Calculated properties

Compound & Space group & Theory & Volume [Å³/atom] & lab value \\
\hline
Sr2Y2O5 & Cmcm & DFT-r2SCAN & 15.5 & - \\
rhombohedral MgSrPF & No. 166 & DFT-r2SCAN & 20.6 & - \\
orthorhombic TiCsF₃ & No. 63 & DFT-r2SCAN & 18.5 & - \\
zinc-blende CdS & F-43m & DFT-r2SCAN & 25.4 & volume 24.81 Å³/atom (diffraction) \\
trigonal Sn₂Mo₃Ti & No. 156 & DFT-r2SCAN & 21.4 & - \\
monoclinic VAg₂LiO₄ & No. 13 & DFT-r2SCAN & 13.6 & - \\
tetragonal Pd₅As₃ & No. 130 & r²SCAN+rVV10 & 15.7 & - \\
tetragonal Ti₂La₃N₅ & No. 139 & DFT-r2SCAN & 15.2 & - \\
tetragonal AlCo₄Fe₃ & No. 123 & DFT-r2SCAN & 11.4 & - \\
Cu2Ni3S4 & R-3m & r²SCAN+rVV10 & 15.7 & - \\
monoclinic W₂HfO₆ & No. 14 & DFT-r2SCAN & 11.6 & - \\
monoclinic MnLi₃O₂F₂ & No. 9 & r²SCAN+U & 8.6 & - \\